beta-AlGaO3 was studied in DFT (r2SCAN), where its calculated smallest direct gap equals 3.722 eV. Experimentally, AlGaO3 (alloy, R-3c) has a band gap of 6.45 eV (film, XPS energy-loss onset).
Within DFT (PBE), rhombohedral BiAgS2 in R-3m, no. 166 is found to have a calculated smallest direct gap of 1.196 eV.
Within DFT (r2SCAN), HfSi2O6 in C222 is found to have a calculated smallest direct gap of 5.635 eV.
Within DFT (r2SCAN), monoclinic SiGeO4 in P21/c, no. 14 is found to have a calculated smallest direct gap of 3.897 eV.